First-principles data

Within PBEsol+DMFT, infinite-layer SrCuO2 [P4/mmm] (-0.75% uniaxial strain along [001]) is found to have a largest persistent d-electron local moment in the paramagnet of 0.166 Bohr magnetons, a highest instantaneous on-site magnetic moment of the d electrons of 0.751 Bohr magnetons and a QP mass enhancement of 1.611. Within r²SCAN, Mg2CdS2Te [Cmc21] (remark: doubtful) is found to have a hole conductivity effective mass (directional harmonic mean) of 2.042 m_e. TeAsBr [P3m1] was studied in rev-vdW-DF2, where its lowest optical-branch frequency at the BZ center (negative for an imaginary mode) equals 78.02 cm-1. Within r²SCAN+D3(BJ), Hf3PtSe8 [P-1] (P-1 order) (remark: doubtful: it includes the strain energy of another functional's geometry) is found to have a formation energy from the elements of -1.2 eV per atom. BaTl2O4 [Cmcm] (+1.5% uniaxial strain along [001]) was studied in r²SCAN, where its a-axis lattice constant equals 3.523 Å, its cell length b equals 11.32 Å, its c-axis lattice parameter equals 11.11 Å, its density ρ equals 9.146 g/cm³, its mean nearest-neighbour distance equals 2.285 Å and its smallest first-neighbour distance of barium equals 2.633 Å. Within r²SCAN, SiGeS<sub>4</sub> [P1] is found to have a calculated bandgap energy of 3.0 eV. Sc<sub>8</sub>AsPBi<sub>6</sub> [Immm] (-0.5% biaxial strain in the (100) plane) was studied in r²SCAN, where its maximum first-shell bond length around bismuth equals 3.087 Å and its out-of-plane strain normal to (100) equals 0.370 %. Sn<sub>5</sub>SSe<sub>4</sub> [C2/m] (at 6 GPa) was studied in GGA-PBEsol, where its spectral reflectance at 589 nm equals 67.34 %, its real part of the complex refractive index at 589 nm equals 4.552, its extinction coefficient k at 589 nm equals 4.992, its real part of the complex refractive index at 193 nm equals 1.080 and its extinction coefficient k at 193 nm equals 1.873. Within HISS, MgNbCu2 [Fm-3m] is found to have a C<sub>44</sub> of 87.12 GPa, a ν<sub>H</sub> of 0.294, an aggregate compressional wave velocity V<sub>P</sub> of 5.572 km/s, a transverse sound velocity v<sub>t</sub> of the polycrystalline aggregate of 3.010 km/s and a Debye temperature Θ<sub>D</sub> from the average sound velocity of 407.2 K. Ba<sub>2</sub>SrLu<sub>4</sub>O<sub>9</sub> [R32] was studied in HSE, where its calculated bandgap energy equals 4.7 eV. Within GGA-PBEsol, B2 MnPd [Pm-3m] (-3% biaxial strain in the (111) plane) (remark: not the ground state) is found to have a mean density of states in a window of roughly ±0.2 eV centred on E<sub>F</sub> of 0.609 states/eV per atom, a spin polarisation in the vicinity of the Fermi level of -57.00 %, a maximum local spin moment of 3.869 Bohr magnetons, an E(ε) − E(0) of 26.85 meV per atom and a mean biaxial stress (tension positive) of -10.24 GPa. In experiments on unstrained MnPd (CuAuI type, P4/mmm), the ordered moment is 4.4 μB (for Mn, 298 K, neutron diffraction). Within MACE-MPA-0 (machine-learned potential), Ca3 Ce1 Pd4 [P4/mmm] (remark: without LO-TO splitting) is found to have a top zone-centre optical mode of 200 cm-1. Within HSE, Zr<sub>2</sub>NbSb [P4/mmm] is found to have a mean density of states in a window of roughly ±0.2 eV centred on E<sub>F</sub> of 0.403 states/eV per atom and an average v<sub>F</sub> of 5.518 10⁵ m/s. Within SevenNet-l3i5 (machine-learned potential), MgZnGa2Al2O8 [Imm2] is found to have a cell volume per atom of 10 Å3/atom. Within r²SCAN, Sr6Pt2Au [P-31m] (-2.4% biaxial strain in the (0001) plane) (remark: doubtful: the k-mesh, or the interpolation on it, may be too coarse) is found to have a mean density of states in a window of roughly ±0.2 eV centred on E<sub>F</sub> of 0.481 states/eV per atom. Within PBEsol+SOC, BaLaMn<sub>2</sub>S<sub>5</sub> [P4/mmm] (at 2 GPa) is found to have a mean density of states in a window of roughly ±0.2 eV centred on E<sub>F</sub> of 0.409 states/eV per atom, a maximum local spin moment of 3.539 Bohr magnetons and a maximum absolute site-resolved orbital moment m<sub>orb</sub> of 0.007 Bohr magnetons. Within PET-OMat-S (machine-learned potential), Zr<sub>6</sub>CuZn [Pm-3] is found to have an aggregate compressional wave velocity V<sub>P</sub> of 4.693 km/s, a transverse sound velocity v<sub>t</sub> of the polycrystalline aggregate of 2.501 km/s and a Debye temperature Θ<sub>D</sub> from the average sound velocity of 303.9 K. TaRu [P4/mmm] (+0.5% biaxial strain in the (100) plane) was studied in r²SCAN, where its c-axis lattice parameter equals 3.414 Å, its density ρ equals 14.76 g/cm³, its mean nearest-neighbour distance equals 2.750 Å, its smallest first-neighbour distance of ruthenium equals 2.750 Å, its maximum first-shell bond length around ruthenium equals 3.414 Å and its out-of-plane strain normal to (100) equals -0.464 %. Experimentally, unstrained TaRu (L1_0, P4/mmm) has a density of 14.83 g/cm³. Experimentally, unstrained TaRu (P4/mmm) has a = 3.053, c = 3.389 Å (diffraction). TaCoGe [F-43m] was studied in PBEsol+DMFT, where its largest persistent d-electron local moment in the paramagnet equals 0.000 Bohr magnetons and its highest instantaneous on-site magnetic moment of the d electrons equals 1.373 Bohr magnetons. PbBi<sub>2</sub>O<sub>6</sub> [P-31m] was studied in GGA-PBEsol, where its formation energy from the elements equals -1.0 eV per atom. Within LAK, AgSbS [Pnma] (remark: doubtful: it includes the strain energy of another functional's geometry) is found to have a formation energy from the elements of -0.2 eV per atom. Within GGA-PBEsol, Cu<sub>2</sub>GaScS<sub>4</sub> [I-4] (remark: doubtful) is found to have a hole conductivity effective mass (directional harmonic mean) of 2.629 m_e. Within MACE-MPA-0 (machine-learned potential), BaMgBiTaO<sub>6</sub> [F-43m] is found to have a lowest optical-branch frequency at the BZ center (negative for an imaginary mode) of -241.6 cm-1. Li2SrGeS3Se [Cm] was studied in HSE, where its cell volume per atom equals 22 Å3/atom. CsKAl2Pb2 [P4mm] was studied in r²SCAN (remark: doubtful: the k-mesh, or the interpolation on it, may be too coarse), where its mean density of states in a window of roughly ±0.2 eV centred on E<sub>F</sub> equals 0.156 states/eV per atom. RuGaCl<sub>6</sub> [R-3] was studied in r²SCAN-L (remark: doubtful: the gap is so narrow that the bands may be crossed or inverted), where its calculated bandgap energy equals 0.1 eV. C<sub>10</sub>H<sub>6</sub>Br<sub>2</sub>AgI<sub>4</sub>N<sub>2</sub> [P-1] (at 1 GPa) was studied in r²SCAN+D3(BJ)-ATM+SOC, where its calculated bandgap energy equals 0.0 eV. Within CHGNet 0.3.0 (machine-learned potential), huebnerite manganese tungstate is found to have a cell volume per atom of 12 Å3/atom. Experimentally, it has a volume of 11.50 Å³/atom (diffraction). Pb<sub>3</sub>HgTe<sub>4</sub> [P4/mmm] was studied in r²SCAN, where its cell volume per atom equals 33 Å3/atom. CoAu5 [Cmmm] (on the lattice of CoPt5) was studied in GGA-PBEsol, where its magnetic moment per atom equals 0.2 μB per atom. InSnBi [Pnma] (+1.5% biaxial strain in the (010) plane, other dimensions held) was studied in MACE-MPA-0 (machine-learned potential), where its E(ε) − E(0) equals 3.217 meV per atom and its mean biaxial stress (tension positive) equals 1.099 GPa. Within GGA-PBEsol, RbTlSc<sub>2</sub>S<sub>4</sub> [P-6m2] is found to have a cell volume per atom of 23 Å3/atom.